silver aluminum selenide (space group P4₂/m) by AM05 => shear modulus (Hill average) 4.23 GPa, Young's modulus (Hill average) 11.03 GPa, elastic constant C11 14.49 GPa, elastic constant C12 3.70 GPa, elastic constant C13 3.06 GPa
NbCo3Ti2 (space group P4/mmm) by DFT-PBEsol (remark: without LO-TO splitting) => top optical phonon 298 cm⁻¹
Sc₂HfIn (space group P4/mmm) by WC => elastic Debye temperature 293.8 K
ordered Mg₀.₇₅Cd₀.₂₅O (space group Cmmm) by r²SCAN+rVV10 => volume 10.3 Å³ per atom
KLaZrSnO6 (space group I-4), +2% biaxial strain in the (110) plane, other dimensions held by HSE06@PBE => calculated band gap 5.47 eV
IGZO (space group R3m) by MS2 => mean electron mass 0.19 electron masses [experimental value: InGaZnO4 (R-3m): electron mass = 0.2 m_e (Seebeck coefficient against carrier density)]
Ni₇Ge (space group P6̄m2), under biaxial strain of +2.4% in the (0001) plane by HISS (remark: doubtful: the cell isn't fully relaxed) => calculated band gap 0.00 eV
In₄GaScN₆ (space group P3), with the lattice vectors of In₄GaAlN₆ by DFT-PBEsol => calculated smallest direct gap 0.960 eV
Co₃Pt₄Cu₅ (space group P3m1), +0.75% axial strain in the [112̄0] direction by PET-OMat-S (machine-learned potential) => energy relative to the unstrained cell 0.506 meV/atom, uniaxial stress, positive in tension 1.638 GPa
Pb4SiGe3 (space group R3m) by DFT (r2SCAN) => energy of formation 0.31 eV per atom
AgAlGeO4 (space group I-4) by CHGNet 0.3.0 (machine-learned potential) => volume 14.9 Å³ per atom
NbRu6Si5 (space group Cmmm) by hybrid DFT (HSE06) => energy of formation -0.75 eV per atom
V₂Mo₃ (space group R3̄m) by hybrid DFT (HSE06) => energy of formation -0.15 eV per atom
ReNi₅Al (space group P4/mmm), with the lattice vectors of MnNi₅Al by rev-vdW-DF2 => density of states within about 0.4 eV of the Fermi level 0.880 states/eV per atom
Ba2SnP2 (space group Immm) by OFR2 (remark: doubtful: it includes the strain energy of another functional's geometry) => energy of formation -0.89 eV per atom
ordered Ge₁.₅Si₁.₅N₄ (space group P6̄) by GAM => shear modulus (Hill average) 108.0 GPa, Young's modulus (Hill average) 274.0 GPa, elastic constant C11 344.5 GPa, elastic constant C12 153.4 GPa, elastic constant C13 79.71 GPa
PbTa₅Ge₆ (space group Cmmm) by PET-OMat-S (machine-learned potential) => bulk modulus 120 GPa
Ru₇Ga₃ (space group C2/m) by r²SCAN+rVV10 => volume 13.6 Å³ per atom
dizirconium silicide (space group I4/mcm) by rVV10 => density of states within about 0.2 eV of the Fermi level 0.528 states/eV per atom
ordered Hg₀.₂₅Cd₀.₇₅S₀.₇₅Te₀.₂₅ (space group R3m) by PET-OMat-S (machine-learned potential) => energy of formation -0.47 eV per atom
Au₂AgIn₂Sn (space group R3m), under biaxial strain of -3.6% in the (0001) plane by PET-MAD-S 1.6 (machine-learned potential) => energy relative to the unstrained cell 15.51 meV/atom, mean in-plane stress, positive in tension -2.975 GPa
Heusler TiCo₂Sn, under biaxial strain of -1.5% in the (110) plane by rSCAN => density of states within about 0.2 eV of the Fermi level 0.221 states/eV per atom, mean Fermi velocity 4.356 10⁵ m/s, spin polarisation near the Fermi level 99.59 %, largest spin moment on one atom 1.165 μB [experimental value: unstrained TiCo2Sn (Fm-3m): ordered moment = 1.03 μB (for Co, Moment per Co)]
C2H7N3O2 (space group P-1) by HSEsol => calculated smallest direct gap 5.161 eV
Pt3Si (space group C2/m), -1.5% biaxial strain in the (001) plane by DFT (r2SCAN) => density of states within about 0.2 eV of the Fermi level 0.202 states/eV per atom, energy relative to the unstrained cell 5.549 meV/atom, mean in-plane stress, positive in tension -3.926 GPa